Calculated properties

| compound | symmetry | system | method | result | observed |
|---|---|---|---|---|---|
| Th3Pt | Cmcm | - | the bands' velocities (r2SCAN, with PBEsol's spin-orbit correction) | Drude plasma energy at the r2SCAN level, with any correction for the spin-orbit interaction 3.25 eV | - |
| B4Ni2Ti | Immm, No. 71 | - | r2SCAN meta-GGA | formation energy per atom -0.58 eV per atom | - |
| Cu2SSe2Sn | Cc, No. 9 | - | r2SCAN meta-GGA | cell volume per atom 22.1 Å3/atom | - |
| CaHg6Lu(0001) slab | P-6m2, No. 187 | - | r2SCAN meta-GGA | surface energy γ 0.62 J m-2 | - |
| Ag2Se3SiTeZn | Cm, No. 8 | - | HSE06 hybrid DFT | calculated smallest direct gap 1.18 eV | - |
| La4Cu | I4/m | (210) surface | r2SCAN meta-GGA | WF 2.94 eV | - |
| D8₈ Mn5Si3(11-22) slab | - | - | r2SCAN meta-GGA | surface energy γ 1.74 J m-2 | - |
| In6O12Te | R-3, No. 148 | - | HSE06 hybrid DFT | calculated smallest direct gap 2.98 eV; crystallographic density D_x 7.19 g/cm3; decomposition energy (negative if stable) 13 meV/atom | - |
| ordered ZnTe0.5S0.5 | Cm, No. 8 | - | HSEsol | total magnetic moment per atom 0.00 μB per atom | - |
| BaTi2O5 | Pnma | gap: HSE06, wavelength: 589, thickness: 500 | r2SCAN meta-GGA | calculated Kane energy E_P of the lowest direct interband transition 0.00 eV | - |
| Al3CaLiN4 | I41/a, No. 88 | - | r2SCAN meta-GGA | BTE-calculated LTC along the a axis at 300 K using r2SCAN 3.66 W/m-K; b-axis κ_l at T = 300 K obtained by solving the BTE with the r²SCAN functional 3.66 W/m-K; c-axis κ_lat at 300 K from first-principles Boltzmann transport (r²SCAN) 5.17 W/m-K; Λ_50 at 300 K (phonon BTE, r2SCAN) 14.9 nm; direction-averaged phonon thermal conductivity of the isotopically pure crystal at 300 K from the Boltzmann transport equation with r2SCAN 4.21 W/m-K; four-phonon scattering rate of heat-carrying phonons normalized to their total rate at 300 K (Boltzmann equation, r2SCAN functional) 12.3 % | - |
| FeB-type hafnium monosilicide | - | - | r2SCAN with the coupling to phonons | r2SCAN Sommerfeld coefficient 0.98 mJ/(mol K²) | - |
| Mg3Nb6O11 | P-3m1, No. 164 | - | r2SCAN+U | cell volume per atom 11.8 Å3/atom | volume 11.80 Å³/atom (diffraction) |
| Cu2FeNa3O6(20-1) slab | C2/m, No. 12 | - | r2SCAN+U | surface energy γ 1.01 J m-2 | - |
| Mo3Te4 | R-3 | - | r2SCAN, from the Fermi surface | average unscreened plasma frequency 0.97 eV | - |
| BS3Sc4 | Cmmm, No. 65 | - | linear response in r2SCAN | total EPC strength 0.22 | - |
| Ca2Al2O5 | Ima2 | wavelength: 193, thickness: 2000, diameter: 80, bias: 5, gap: G0W0, bands: semilocal | G₀W₀@r2SCAN, without spin-orbit coupling | calculated energy gap of the photodiode's absorbing layer 6.40 eV | - |
| AlCo6Fe5 | Immm, No. 71 | - | r2SCAN meta-GGA | crystallographic density D_x 7.97 g/cm3; decomposition energy (negative if stable) 1 meV/atom; cohesive energy 4.89 eV per atom; total DOS at the Fermi energy 0.19 per eV per atom | - |
| GeP4SiZn2 | I-4, No. 82 | - | r2SCAN meta-GGA | BTE-calculated LTC along the a axis at 300 K using r2SCAN 31.45 W/m-K; b-axis κ_l at T = 300 K obtained by solving the BTE with the r²SCAN functional 31.45 W/m-K; c-axis κ_lat at 300 K from first-principles Boltzmann transport (r²SCAN) 29.53 W/m-K; Λ_50 at 300 K (phonon BTE, r2SCAN) 655.7 nm; direction-averaged phonon thermal conductivity of the isotopically pure crystal at 300 K from the Boltzmann transport equation with r2SCAN 32.05 W/m-K; four-phonon scattering rate of heat-carrying phonons normalized to their total rate at 300 K (Boltzmann equation, r2SCAN functional) 5.7 % | - |
| Ba2GeAs2 | P21/c | - | AMSET without the carriers' screening of phonons (r2SCAN's bands fitted to HSE06's, with spin-orbit coupling) | AMSET-calculated hole mobility μ_h at 900 K 4 cm² V⁻¹ s⁻¹; AMSET power factor S²σ at optimal hole doping at 900 K 4.5 μW/(cm K²); AMSET thermopower at 900 K for 10¹⁹ cm⁻³ hole doping 445 μV K⁻¹; dimensionless figure of merit at 900 K, optimized over hole concentration, for an assumed phonon thermal conductivity 0.35; hole drift mobility along the second-best axis at T = 900 K from AMSET 4 cm² V⁻¹ s⁻¹; Fröhlich scattering rate for holes in the pristine material at 900 K 319.9 per ps | - |
| CaPb3Te4 | R-3m, No. 166 | - | r2SCAN+rVV10 | formation energy per atom -0.83 eV per atom | - |
| chalcopyrite silver indium disulfide | - | - | HSE06 hybrid DFT | calculated VBM–CBM gap 1.48 eV | band gap 1.87 eV (chalcopyrite, direct) |
| Cu2SSiTe3Zn | Cm, No. 8 | - | r2SCAN meta-GGA | cell volume per atom 24.2 Å3/atom | - |
| stannite BeCu2S4Sn | - | - | AMSET without the carriers' screening of phonons (r2SCAN's bands fitted to HSE06's, with spin-orbit coupling) | AMSET-calculated hole mobility μ_h at 600 K 30 cm² V⁻¹ s⁻¹; AMSET power factor S²σ at optimal hole doping at 600 K 20.7 μW/(cm K²); AMSET thermopower at 600 K for 10¹⁹ cm⁻³ hole doping 433 μV K⁻¹; dimensionless figure of merit at 600 K, optimized over hole concentration, for an assumed phonon thermal conductivity 0.75; hole drift mobility along the second-best axis at T = 600 K from AMSET 31 cm² V⁻¹ s⁻¹; Fröhlich scattering rate for holes in the pristine material at 600 K 69.1 per ps | - |